Calculated properties

- TiZn2 in P63/mmc, on the lattice of MgZn2: DFT (PBE) (remark: doubtful) density of states within about 0.4 eV of the Fermi energy 1.160 states/eV per atom
- Cu$_2$AgF$_4$ in Cmmm: SevenNet-0 (machine-learned potential) frequency of the lowest Γ-point optical mode (negative values denote imaginary frequencies) -39.70 cm^-1
- Cd$_2$STe in P3m1, ε$_{biax}$ = +0.75% in the (0001) plane: Stillinger-Weber (force field) (remark: without LO-TO splitting) highest Γ-point phonon frequency 344 cm^-1
- B2 cobalt aluminide: DFT-LDA density of states within about 0.2 eV of the Fermi energy 0.382 states/eV per atom, average Fermi velocity 3.069 10⁵ m/s, G$_H$ 125.8 GPa, aggregate Young's modulus Y (VRH) 314.7 GPa, c$_{11}$ 326.6 GPa, c$_{12}$ 152.5 GPa [measured: Young's modulus = 294 GPa (B2)]
- Co$_2$PtAl$_4$ in Cm: r2SCAN meta-GGA atomic volume 13.1 Å³/atom
- potassium stannate in Pnma, ε$_{biax}$ = +4.5% in the (100) plane: DFT (PBEsol) unit-cell edge length a 5.678 Å, lattice constant b 10.80 Å, c 7.288 Å, crystallographic density D$_x$ 3.639 g/cc, average nearest-neighbor distance 2.267 Å, min. K–1NN distance 2.768 Å [measured: K2SnO3 (Pnma): a = 5.74, b = 10.34, c = 7.14 Å (diffraction, on the paper's own axes); unstrained K2SnO3 (Pnma): density = 3.83 g/cm³ (X-ray density, X-ray diffraction)]
- MnPt$_3$ in Pm$\bar{3}$m, keeping the MnCo$_3$ lattice: r2SCAN+rVV10 calculated electronic band gap 0.00 eV
- CrSBr in Pmmn, spins alternating (110) planes: DFT (PBEsol) highest spin moment of any atom 2.618 μB [measured: CrSBr (orthorhombic FeOCl-type, Pmmn): ordered moment = 3.09 μB (for Cr, 1.8 K, neutron powder diffraction)]
- CSi5N8 in R-3m: HSE06 hybrid DFT calculated smallest valence-to-conduction band gap at the same k-point 0.718 eV
- Sr$_2$FeO$_3$F in P4/nmm, alternating spin-up and spin-down (001) planes: r2SCAN meta-GGA highest spin moment of any atom 3.895 μB
- LiCl in P63mc, -2.4% biaxial strain in the (0001) plane, other dimensions held: MACE-MPA-0 (machine-learned potential) strain energy 4.433 meV per atom, average of the two in-plane principal stresses (tension taken as positive) -1.436 GPa
- Sn$_3$SeTe$_2$ in P$\bar{3}$m1, ε$_{biax}$ = -1.2% in the (0001) plane: DFT (PBE) atomic volume 31.2 Å³/atom